Calculated properties

Task: estimate the PBE result for MgCr₂Te₄ [Fd3̄m, cubic] (pressurized to 5 GPa).
Answer: bulk modulus B 71 GPa

Task: estimate the PET-MAD-S 1.6 (machine-learned potential) result for AgAlMo₂O₈ [P2/c, monoclinic].
Answer: bulk modulus B 112 GPa

Task: estimate the MACE-MPA-0 (machine-learned potential) result for RhCu₅Al₆ [Pmmm, orthorhombic].
Answer: bulk modulus B 133 GPa

Task: estimate the PBE+SOC result for face-centered cubic magnesium.
Answer: bulk modulus B 36 GPa
Experimentally, Mg (hcp, P63/mmc) has a bulk modulus of 35.4 GPa (polycrystal).

Task: estimate the PET-OMAD-S (machine-learned potential) result for ordered Ta₀.₅Nb₀.₅N [Imm2, orthorhombic].
Answer: bulk modulus B 304 GPa

Q: What does PET-OMat-S (machine-learned potential) give for Y2InN3 [P-3m1]?
A: The bulk modulus B is 151 GPa.

Task: estimate the PBEsol result for GaAlNP [P3m1, trigonal].
Answer: bulk modulus B 110 GPa

Q: What does PBEsol give for rock-salt GeSe [Fm-3m]?
A: The bulk modulus B is 68 GPa.
Measurements on GeSe (Pnma) find a bulk modulus of 37.9 GPa.